DFT results

formula & symmetry & case & functional & remark & result & measured \\
\hline
AuTlTe$_{2}$ & I-4m2, no. 119 & same cell size and shape as AgTlTe$_{2}$ & r2SCAN & doubtful & DOS within ~0.2 eV of E$_{F}$ 0.409 states/eV per atom & - \\
HfCoNi$_{2}$Si$_{4}$ & Pm, no. 6 & at 10 gigapascals & PBEsol & - & longest Si–neighbour distance in the first coordination sphere 2.679 Å; dilatation ΔV/V -5.276 % & - \\
Hf$_{2}$ZrSiO$_{8}$ & Pmm2, no. 25 & - & r2SCAN & - & calculated E$_{g}$^dir 2.285 eV & - \\
ordered Mg$_{0.5}$Zn$_{0.5}$O & R3m, no. 160 & -0.8% (0001) biaxial strain & rigid-ion Morse (force field) & - & mean atomic volume 11.8 A^3/atom & - \\
manganese chloride & P-3m1, no. 164 & same cell size and shape as TiCl$_{2}$ & HSEsol & - & calculated E$_{g}$ 3.45 eV & - \\
Co$_{2}$FeZn & P4/mmm, no. 123 & - & PBE & - & mass density 8.473 g cm⁻³; mean NN distance 2.459 Å; lattice parameter a 2.865 Å; average Zn-site bond length (8 nearest neighbors) 2.518 Å & - \\
yttrium orthoaluminate & R32, no. 155 & under uniaxial strain of -3% in the [0001] direction, other dimensions fixed & PBEsol & - & static k value 18.1 & unstrained YAlO3 (Pnma): static permittivity = 16 (300 K, at 10 GHz) \\
Ru$_{3}$NiGeSi$_{3}$ & Pm, no. 6 & - & r2SCAN & - & mass density 8.021 g cm⁻³; mean NN distance 2.397 Å; lattice parameter a 5.675 Å; b 3.004 Å; unit cell dimension c 6.300 Å; conventional unit cell angle β 90.14 ° & - \\
GeSb$_{4}$S$_{4}$ & P-3m1, no. 164 & - & LDA & without LO-TO splitting & top zone-centre optical mode 266 cm⁻¹ & - \\
rock-salt NbC & Fm-3m & +0.75% biaxial strain in the (001) plane & PET-OMat-S (machine-learned potential) & - & mean atomic volume 11.6 A^3/atom & unstrained NbC (Fm-3m): volume = 11.16 Å³/atom (diffraction) \\
Ba2ZrPbO6 & P4/mmm & +0.5% biaxial strain in the (110) plane & PBE & - & mean atomic volume 15.7 A^3/atom & - \\
ordered Sn$_{0.5}$Si$_{0.5}$SSe & - & 2D slab, strained +3% along both in-plane axes & PBEsol & doubtful & ionization potential (IP) 6.26 eV & - \\
Zr$_{2}$SnTiO$_{8}$ & I-42m, no. 121 & - & MACE-MPA-0+D3(BJ) (machine-learned potential) & - & enthalpy of formation -3.00 eV/atom & - \\
YLuSe₂F₂ & R3̄m, no. 166 & +0.8% biaxial strain in the (0001) plane & LDA (VWN) & - & calculated E$_{g}$^dir 2.658 eV & - \\
KYAg$_{10}$ & P6/mmm, no. 191 & under uniaxial strain of +0.8% in the [1-100] direction & PBEsol & - & lattice parameter a 5.556 Å; unit cell dimension c 9.148 Å; mass density 8.241 g cm⁻³; mean NN distance 2.842 Å; minimum first-shell coordination distance d$_{min}$ of K 3.191 Å; longest K–neighbour distance in the first coordination sphere 3.613 Å & - \\
TbCuIn & P-62m, no. 189 & -2.25% (0001) biaxial strain & PBEsol & - & lattice parameter a 7.188 Å; unit cell dimension c 4.059 Å; mass density 9.253 g cm⁻³; mean NN distance 2.805 Å; minimum first-shell coordination distance d$_{min}$ of In 2.715 Å; longest In–neighbour distance in the first coordination sphere 3.297 Å & - \\
hexagonal close-packed yttrium & - & under uniaxial strain of +1.5% in the [11-20] direction & PET-OMat-S (machine-learned potential) & - & strain energy E$_{s}$ 1.133 meV per atom; uniaxial tensile stress (negative in compression) 0.719 GPa & - \\
Ti$_{4}$Fe$_{2}$O & C2/m, no. 12 & +0.5% (001) biaxial strain & PBE & doubtful & mean atomic volume 13.4 A^3/atom & unstrained Ti4Fe2O (Fd-3m): volume = 12.82 Å³/atom (diffraction) \\
CrMnB8 & P2/m & - & MS2 & - & DOS within ~0.2 eV of E$_{F}$ 0.086 states/eV per atom; near-E$_{F}$ spin polarization 1.22 %; maximum local spin moment 0.590 Bohr magnetons & - \\
CuAu-type NiPt & - & antiferromagnetic order between adjacent (001) planes & LDA & - & DOS within ~0.4 eV of E$_{F}$ 1.716 states/eV per atom; maximum local spin moment 0.001 Bohr magnetons & Ni0.5Pt0.5 (alloy, Fm-3m): ordered moment = 0.28 μB (for Ni, magnetic diffuse neutron scattering) \\
In2GaSb3 & Imm2 & - & LDA & - & enthalpy of formation -0.12 eV/atom & - \\
ilmenite-type zinc metastannate & R-3, no. 148 & - & PBEsol & - & enthalpy of formation -1.61 eV/atom & - \\
rock-salt vanadium carbide & - & +2% (001) biaxial strain & PET-OMat-S (machine-learned potential) & without LO-TO splitting & top zone-centre optical mode 579 cm⁻¹ & - \\
Sc2AlN3 & C2/m & - & LDA & doubtful: the gap is so narrow that the bands may be inverted & conduction-band effective mass 0.27 m0 & - \\